Simulation summary

[rev-vdW-DF2] hafnium trisulfide (HfS3) (P21/m, no. 11): computed min. direct gap = 1.163 eV; vs experimental value: HfS3 (monoclinic ZrSe3-type, P21/m): smallest direct gap = 2.3 eV (nanostructure, UV-vis-NIR absorption)